Computed values

InScO3 (indium scandium oxide) (space group R32, No. 155)
functional: DFT (PBEsol)
formation energy from the elements: -2.59 eV/atom

columbite-type tin(IV) oxide, biaxially strained by +1.6% in the (001) plane
functional: HSE06 hybrid DFT
theoretical lowest direct bandgap: 2.932 eV
expt.: SnO2 (Pbcn): band gap 3.74 eV (film, optical transmission)

Ag2HfCl6 (silver hafnium chloride) (space group P-31m, No. 162)
functional: vdW-DF2
K0: 18 GPa

ordered Na0.5Rb0.5Te0.5Se0.5 (space group P3m1, No. 156)
functional: r2SCAN meta-GGA
formation energy from the elements: -0.88 eV/atom

SrNaCO3F (space group P-6m2, No. 187)
functional: SevenNet-l3i5 (machine-learned potential)
formation energy from the elements: -2.35 eV/atom

Rb2LaScS4 (rubidium lanthanum scandium sulfide) (space group P-3m1, No. 164)
functional: PET-MAD-S 1.6 (machine-learned potential)
shear modulus (VRH average): 26.46 GPa
modulus of elasticity (Hill average): 66.07 GPa
C11: 81.12 GPa
C12: 27.68 GPa
C13: 23.86 GPa
C33: 81.20 GPa

AgAsO3 (space group C2/m, No. 12)
functional: DFT-LDA
formation energy from the elements: -1.09 eV/atom

intermetallic FePb (space group P6/mmm, No. 191)
functional: r2SCAN+rVV10
V/N: 20.2 Å³/atom

CrCu8 (space group I4/mmm)
functional: AM05
total magnetic moment per atom: 0.45 μB per atom

intermetallic Fe5Ga (space group Cmmm, No. 65), biaxially strained by -0.8% in the (001) plane
functional: r2SCAN meta-GGA
lattice parameter a: 3.949 angstrom
b-axis lattice constant: 11.81 angstrom
c: 3.103 angstrom
crystal density: 8.011 g/cm^3
⟨dNN⟩: 2.489 angstrom
d_min(Ga–first shell): 2.511 angstrom

MgScCu2 (space group P63/mmc)
functional: MS-B86bl
formation energy from the elements: -0.20 eV/atom

Cu2LiAsS4 (space group I-42m, No. 121)
functional: SevenNet-0 (machine-learned potential)
formation energy from the elements: -0.41 eV/atom

intermetallic BaAuGa2Al (space group I-4m2, No. 119)
functional: HSE06 hybrid DFT
K0: 59 GPa

zinc blende cadmium(II) sulfide
functional: rVV10
V/N: 26.2 Å³/atom
expt.: volume 24.81 Å³/atom (diffraction)

ZnAg2GeS3Te (space group Cm, No. 8)
functional: r2SCAN+rVV10
theoretical lowest direct bandgap: 0.485 eV

intermetallic Sr2Rh (space group Fm-3m, No. 225)
functional: DFT-LDA
V/N: 29.2 Å³/atom

Cs2SbOCl5 (space group I4mm, No. 107)
functional: r2SCAN meta-GGA
formation energy from the elements: -1.57 eV/atom

Hf4Ge4Se3S (space group I4mm)
functional: HSE06 hybrid DFT
V/N: 18.4 Å³/atom

VPd7 (space group I4/mmm)
functional: MEAM (force field)
shear modulus (VRH average): 57.09 GPa
modulus of elasticity (Hill average): 156.9 GPa
C11: 251.8 GPa
C12: 184.4 GPa
C13: 186.4 GPa
C33: 258.3 GPa

ordered MgHf0.5Zr0.5Cu2 (space group P4/mmm, No. 123)
functional: PET-MAD-S 1.6 (machine-learned potential)
remark: without LO-TO splitting
ω_max(Γ): 279 1/cm

intermetallic CuSnBi (space group F-43m, No. 216)
functional: HSE06 hybrid DFT
K0: 63 GPa

FeNi2Te4 (iron nickel telluride) (space group C2/m, No. 12), biaxially strained by +1% in the (001) plane
functional: r2SCAN meta-GGA
theoretical E_gap: 0.00 eV

monoclinic nickel tungsten oxide, biaxially strained by +3% in the (100) plane
functional: HSE06 hybrid DFT
remark: not the ground state
lattice parameter a: 4.488 angstrom
b-axis lattice constant: 5.842 angstrom
c: 5.049 angstrom
crystal density: 7.689 g/cm^3
⟨dNN⟩: 1.878 angstrom
d_min(W–first shell): 1.792 angstrom
expt.: NiWO4 (monoclinic wolframite, P2/c): a = 4.599, c = 4.907 Å (diffraction, on the paper's own axes)

PbZn3Se4 (lead zinc selenide) (space group P-43m, No. 215), in the PbZn3S4 lattice
functional: optB88-vdW
remark: doubtful: the gap is so narrow that the bands may be crossed or inverted
theoretical lowest direct bandgap: 1.480 eV